Simulation summary

Task: estimate the rigid-ion Morse (force field) result for ScAlO₃ (scandium orthoaluminate) (R3c).
Answer: atomic volume 10.0 Å3/atom
Experiment gives ScAlO3 (Pnma) a volume of 9.30 Å³/atom (diffraction).

Q: What does PBE+U give for SrCaV₂O₆ (Cmcm)?
A: The atomic volume is 11.6 Å3/atom.

Task: estimate the DFT-PBEsol result for Ba₂SrTi₃O₉ (Cmmm).
Answer: atomic volume 12.3 Å3/atom

Task: estimate the DFT-PBE result for NiZnInSb (P3m1) (ε_biax = +1.5% in the (0001) plane).
Answer: atomic volume 20.2 Å3/atom

Q: What does PET-OMat-S (machine-learned potential) give for Ru₂Rh (C2/c) (uniaxial strain ε = +1.2% along [001])?
A: The atomic volume is 13.9 Å3/atom.

Task: estimate the GFN1-xTB (tight binding) result for ordered Sn₀.₁₂₅Si₀.₈₇₅ (R3m).
Answer: atomic volume 23.0 Å3/atom

Task: estimate the DFT-PBEsol result for AuCrS₂ (R-3m).
Answer: atomic volume 18.3 Å3/atom
Experiment gives AuCrS2 (R3m) a volume of 18.78 Å³/atom (diffraction).

Task: estimate the DFT-PBE result for Hg₆SeS₂Te₃ (P31m).
Answer: atomic volume 32.5 Å3/atom

Q: What does PET-OMat-S (machine-learned potential) give for TaWMo (Fmm2) (ε_biax = -1.6% in the (001) plane)?
A: The atomic volume is 16.4 Å3/atom.

Task: estimate the DFT-PBEsol result for Li₄VCO₆ (C2).
Answer: atomic volume 9.6 Å3/atom

Task: estimate the DFT (LDA) result for Si₂N₂O (disilicon dinitride oxide) (Cmc2₁) (uniaxial strain ε = +1.2% along [100]).
Answer: atomic volume 11.9 Å3/atom
Measurements on unstrained Si2N2O (Cmc21) find a volume of 11.82 Å³/atom (diffraction).

Q: What does DFT-PBEsol give for ordered Ge₀.₁₂₅Si₀.₈₇₅ (Cm) (at 0.5 gigapascals)?
A: The atomic volume is 20.2 Å3/atom.

Task: estimate the DFT-PBEsol result for Sr₂BiTaO₆ (Pmm2).
Answer: atomic volume 16.7 Å3/atom

Q: What does DFT (LDA) give for NiGeAs (F-43m)?
A: The atomic volume is 15.4 Å3/atom.

Q: What does DFT-PBEsol give for ordered W₀.₅Mo₀.₅N (Pmm2) (uniaxial strain ε = -1.2% along [001])?
A: The atomic volume is 10.0 Å3/atom.

Task: estimate the MACE-MPA-0+D3(BJ) (machine-learned potential) result for BiSb₃S₆ (Cm).
Answer: atomic volume 24.2 Å3/atom

Q: What does DFT-PBE give for Ru₂CoNiSi₈ (P4mm)?
A: The atomic volume is 14.1 Å3/atom.

Task: estimate the PBE+D3(BJ) result for ordered ZnS₀.₄Se₀.₆ (I-4m2) (ε_biax = +1.5% in the (100) plane).
Answer: atomic volume 21.6 Å3/atom

Task: estimate the PBE+U result for Cs₂MnFeF₈ (P2₁/c).
Answer: atomic volume 17.5 Å3/atom

Task: estimate the DFT-PBE result for GePb3C3Sn (Pm) (+1% biaxial strain in the (100) plane).
Answer: atomic volume 22.4 Å3/atom

Q: What does DFT (LDA) give for Al (aluminium) (I4₁/amd)?
A: The atomic volume is 18.5 Å3/atom.
Experimentally, Al (Fm-3m) has a volume of 16.60 Å³/atom (diffraction).

Task: estimate the SevenNet-0 (machine-learned potential) result for zinc-blende GaN (F-43m).
Answer: atomic volume 11.7 Å3/atom
Measurements on GaN (P63mc) find a volume of 11.52 Å³/atom (diffraction).

Task: estimate the DFT-PBE result for AlBiFe₂O₆ (R3).
Answer: atomic volume 11.3 Å3/atom

Q: What does PW91 give for Ba₂PbGeF₁₂ (C2/m) (uniaxial strain ε = -3% along [010])?
A: The atomic volume is 15.5 Å3/atom.

Q: What does DFT-PBEsol give for Ni2MnGa (Fm-3m) (+3% biaxial strain in the (111) plane)?
A: The atomic volume is 12.2 Å3/atom.

Q: What does PBE+U give for Ca3BiNiO6 (C2/c)?
A: The atomic volume is 14.7 Å3/atom.

Q: What does DFT-PBEsol give for chalcopyrite cadmium germanium diarsenide (I-42d)?
A: The atomic volume is 25.1 Å3/atom.

Task: estimate the PET-MAD-S 1.6 (machine-learned potential) result for γ-tungstic oxide (uniaxial strain ε = +2% along [010]).
Answer: atomic volume 13.8 Å3/atom
In the lab, unstrained WO3 (P21/c) shows a volume of 13.24 Å³/atom (diffraction).

Task: estimate the DFT-PBE result for ordered Ge₀.₂₅Si₀.₇₅O₂ (Pmmm) (uniaxial strain ε = -1% along [001]).
Answer: atomic volume 8.5 Å3/atom

Task: estimate the PET-OMAD-S (machine-learned potential) result for AlGa₂As₃ (P3m1).
Answer: atomic volume 22.8 Å3/atom

Task: estimate the DFT-PBEsol result for SnSiGe2 (P3m1) (P3m1 order with 17% unlike pairs).
Answer: atomic volume 24.8 Å3/atom

Q: What does PET-OMAD-S (machine-learned potential) give for NbWSi4 (C2/m)?
A: The atomic volume is 13.9 Å3/atom.